In the lab, GaP (F-43m) shows a formation enthalpy of -100 kJ/mol (298 K, thermochemical tables). PET-MAD-S 1.6 (machine-learned potential) gives gallium(III) phosphide [#136] a formation energy of -0.43 eV per atom.
rVV10 gives Pt2SSe3 [#6] a formation energy of -0.37 eV per atom.
r²SCAN+D3(BJ) gives Al6Te5Se3 [Pm] (remark: doubtful: it includes the strain energy of another functional's geometry) a formation energy of -0.53 eV per atom.
PET-OMat-S+D3(BJ) (machine-learned potential) gives Sn4TeS7 [P3m1] a formation energy of -0.47 eV per atom.
PBEsol predicts that ZnBi2O4 [C2/m] has a formation energy of -1.26 eV per atom.
WC predicts that Y2ScAlO6 [#14] (remark: doubtful: it includes the strain energy of another functional's geometry) has a formation energy of -3.64 eV per atom.
When Al2Te3 (phase not stated) is measured, the formation enthalpy is -318.8 kJ/mol (298 K). r2SCAN predicts that Al2Te3 [I41md] has a formation energy of -0.54 eV per atom.
r2SCAN predicts that AlGa3Ti2O10 [#8] has a formation energy of -2.74 eV per atom.
LDA predicts that CoNbGe2 [#129] (remark: doubtful: it includes the strain energy of another functional's geometry) has a formation energy of -0.40 eV per atom.
r2SCAN gives Sr2TiO3F2 [#129] a formation energy of -3.68 eV per atom.
PBEsol gives TiCo2NiSi2 [#11] a formation energy of -0.72 eV per atom.
PBEsol predicts that CaZn [#166] has a formation energy of -0.18 eV per atom.
MS-PBEl gives PbCdSn2Se2S2 [#12] a formation energy of -0.37 eV per atom.
r2SCAN gives Sc8P4Se3S [#42] a formation energy of -1.89 eV per atom.
vdW-DF2 predicts that HfNb4MoN6 [R3] (remark: doubtful: it includes the strain energy of another functional's geometry) has a formation energy of -0.99 eV per atom.
PBEsol gives NaLiTiTeO6 [#146] a formation energy of -1.99 eV per atom.